Within r2SCAN, the Co-Be-Ga compound CoBe₈Ga (R3̄m) (spin-orbit: if heavy) is found to have a phonon-limited resistivity at 300 K along the most conductive direction (r2SCAN, with any spin-orbit correction) of 25.25 μΩ cm, a resistivity anisotropy ρ_max/ρ_min (r2SCAN, with any spin-orbit correction) of 1.22, a Ziman resistivity ρe-ph at T = 77 K (r²SCAN plus SOC correction, if any) of 1.82 μΩ cm, a phonon-limited TCR at 300 K of 0.476 % per K, a Drude relaxation time at 300 K (r2SCAN, with any spin-orbit correction) of 11.9 fs and a r2SCAN plasma energy including any spin-orbit correction of 3.78 eV.
rock salt indium phosphide was studied in r2SCAN, where its calculated density equals 5.84 g/cm^3, its decomposition energy (negative if stable) equals 277 meV atom⁻¹, its cohesion energy equals 2.99 eV/atom and its density of states at the Fermi level equals 0.56 per eV per atom. Measurements on InP (F-43m) find a density of 4.78 g/cm³ (single crystal, 298 K). Measurements on InP (zincblende, F-43m) find a cohesive energy of 3.36 eV per atom.
Within r2SCAN+rVV10, the magnesium indium tin phosphide MgIn₃SnP₅ (P2₁) is found to have a B0 of 68 GPa.
the Cu-Sn compound Cu₃Sn (Pm3̄m) was studied in G0W0 from r2SCAN, where its G0W0 quasiparticle lifetime of electrons 2 eV above the Fermi level equals 14.1 fs, its hot-electron inelastic mean free path at 2 eV calculated with G0W0 equals 17.1 nm, its hot-electron inelastic mean free path at 5 eV calculated with G0W0 equals 4.8 nm, its G0W0 quasiparticle lifetime of holes 2 eV below the Fermi level equals 20.8 fs and its G0W0 hole inelastic mean free path at 2 eV equals 6.6 nm.
Within r2SCAN+rVV10, the sodium silver titanium selenide NaAg₃Ti₂Se₆ (P31m) is found to have a calculated density of 5.56 g/cm^3, a decomposition energy (negative if stable) of 68 meV atom⁻¹ and a cohesion energy of 3.86 eV/atom.
Within r2SCAN, Tc3O8 (Pmma) is found to have a calculated Eg of 0.00 eV.
the hafnium tin oxide HfSnO₄ (P2/c) (wavelength: 193, thickness: 2000, diameter: 80, bias: 5, gap: HSE06, bands: semilocal) was studied in HSE06, with r2SCAN's spin-orbit correction, where its calculated photodiode Eg equals 5.21 eV.
Within r2SCAN, Mg3CdS4 (P-43m) is found to have a volume of 23.3 Å³/atom.
Within HSE06, indium hydroxide (R3̄) (carriers: electrons) (remark: or more) is found to have a HSE06 minimum direct CB1–CB2 splitting near the CBM of 3 eV.
Within r2SCAN+rVV10, Cs2PbGe (C2) is found to have a B0 of 13 GPa.
the iron cobalt aluminum boride Fe₂Co₇Al₂B₈ (Imm2) was studied in r2SCAN (remark: the magnetic order is undecided), where its maximum local magnetic moment equals 1.82 Bohr magnetons, its saturation magnetisation μ_0M_s equals 0.00 T, its absolute value of the spin polarization at EF equals 0.00 % and its energetic preference for ferromagnetism over the lowest-lying alternative ordering equals -20 meV per magnetic atom.
Within HSE06, Ba3Ga3N5 (C2/c) is found to have a calculated Eg of 2.59 eV.
Within r2SCAN, the (102) face of Cd₂PCl (I4̄2d) is found to have a surface energy per unit area of 0.42 J/m².
Within r2SCAN, strontium peroxide (I4/mmm) is found to have a volume of 13.9 Å³/atom. In experiments on it, the volume is 13.76 Å³/atom (diffraction).
ThS (P63/mmc) was studied in time-dependent r2SCAN, where its position of the main maximum of −Im(1/ε) in TD-DFT equals 28.8 eV.
Within MPB, on r2SCAN with the gap of HSE06, GeMoN2S (P3m1) is found to have a minimum center-to-center spacing of two waveguides at a wavelength of 1550 nm of 1140 nm.
Within r2SCAN, CaSiTeO₆ (P6₃22) is found to have a B0 of 130 GPa.
Within r2SCAN, the lead manganese titanium oxide Pb₄MnTi₃O₁₂ (I4mm) (remark: the magnetic order is undecided) is found to have a maximum local magnetic moment of 2.34 Bohr magnetons, a saturation magnetisation μ_0M_s of 0.14 T and an energetic preference for ferromagnetism over the lowest-lying alternative ordering of 0.0 meV per magnetic atom.
potassium tantalate (Pm3̄m) was studied in HSE06, where its calculated lowest direct bandgap equals 4.24 eV. Experiment gives it a smallest direct gap of 4.15 eV (295 K, spectroscopic ellipsometry).
Tl2O (R-3m) was studied in HSE06, where its assured electron Fermi-surface complexity factor Nv*K* at the HSE06 level equals 6.2, its assured electron DOS mass mde calculated with the HSE06 hybrid functional equals 0.65 m0, its minimum vertical separation between the two lowest conduction bands near the CBM (HSE06, up to 5 eV) equals 0.40 eV and its heavier-carrier mean m* from HSE06 equals 0.28 m0.
BaRb₅CsSi₈O₂₀ (Pm) was studied in r2SCAN, where its modulus of rigidity equals 22 GPa and its Young modulus equals 56 GPa.
Within PBEsol, with HSE06's band energies, Be₂CuBS₄ (I4̄2m) (carriers: electrons) is found to have a best-axis electron mobility from a full-matrix-element calculation of 680 cm²/(V s), a basal-plane electron mobility (tetragonal, trigonal or hexagonal crystal) of 680 cm²/(V s), a μe ∥ c in a uniaxial crystal of 290 cm²/(V s), an electron mobility weighted by the density-of-states effective mass to the power 3/2 of 180 cm²/(V s), a τm (electrons) of 140 fs and an absolute value of the Seebeck coefficient S at n = 10¹⁸ cm⁻³ (n-type, same model) of 350 μV/K.
the thorium iron cobalt silicide ThFeCoSi₂ (I4̄m2) was studied in r2SCAN, where its ρ(300 K) equals 14.8 μΩ cm.
The (001) face of Sc-Cu-Al compound ScCuAl₄ (P4/mmm) was studied in r2SCAN, where its surface energy per unit area equals 1.44 J/m².
Within derived from displacements and Berry phases for the dielectric response (r2SCAN+U+rVV10), Cu(BF4)F (P-1) is found to have a lowest polar phonon frequency of 133 1/cm.
the calcium copper tin telluride CaCu₂Sn₂Te₄ (I4̄m2) was studied in r2SCAN+rVV10, where its E_f equals -0.53 eV/atom.
Within r2SCAN+U, KFePtO4 (Pnma) (remark: without scattering by spins) is found to have a κph,a (300 K, r2SCAN+U BTE) of 1.03 W/(m K), a b-axis κL at 300 K from the phonon BTE with r2SCAN+U of 19.92 W/(m K), a c-axis lattice thermal conductivity at 300 K from the Boltzmann transport equation with r2SCAN+U of 4.49 W/(m K), a largest eigenvalue of κ_lat (r2SCAN+U, phonon BTE, T = 300 K) of 19.92 W/(m K) and a r2SCAN+U BTE mean phonon thermal conductivity at 300 K neglecting phonon-isotope scattering of 8.58 W/(m K).
gallium(II) sulfide (R3̄m) was studied in Boltzmann equation in r2SCAN+rVV10, where its off-diagonal share of the lattice thermal conductivity at 300 K from r2SCAN Boltzmann transport equals 0.23 %, its max-to-min anisotropy ratio of the phonon thermal conductivity at 300 K from r²SCAN BTE calculations equals 12.25, its 300 K lattice thermal conductivity (LTC) in the lowest-κ direction from r2SCAN Boltzmann transport calculations equals 2.70 W/(m K), its average frequency-normalised phonon linewidth at 300 K (Boltzmann transport, r2SCAN) equals 0.53 % and its isotropically averaged lattice contribution to the thermal conductivity at 300 K (vdW-corrected r2SCAN) equals 22.9 W/(m K). As measured, GaS (P63/mmc) has a thermal conductivity of 10 W/(m K) (single crystal, in the basal plane, 295 K, steady-state heat flow).
magnesium molybdate (F4̄3m) was studied in r2SCAN, where its calculated density equals 1.97 g/cm^3, its decomposition energy (negative if stable) equals 69 meV atom⁻¹ and its cohesion energy equals 5.54 eV/atom.
The (001) face of sodium yttrium bromide (P2₁/c) was studied in r2SCAN, where its surface energy per unit area equals 0.19 J/m².
cubic double perovskite strontium aluminum tantalate was studied in HSE06, where its volume equals 11.8 Å³/atom.
TaNb5InSb (Pmm2) (spin-orbit: if heavy) was studied in Eliashberg theory (on r2SCAN's linear response, with PBEsol's spin-orbit correction), where its superconducting transition temperature from isotropic Eliashberg theory equals 14.6 K, its anisotropic Eliashberg Tc (r2SCAN, with any spin-orbit correction) equals 15.1 K, its electron-phonon coupling constant λ equals 1.36, its r2SCAN logarithmically averaged phonon energy ħω_log, with the spin-orbit coupling correction if any equals 12.7 meV, its r2SCAN electronic specific heat coefficient γ, including any spin-orbit correction equals 51.12 mJ/(mol K²) and its London magnetic penetration depth of the defect-free crystal (r2SCAN plus any SOC correction) equals 93 nm.